Benchmark for C12H10O4S2 (P-1)

Volume: calculated: r²SCAN+rVV10 10.08 Å³/atom | measured: 10.84 Å³/atom (296 K, diffraction)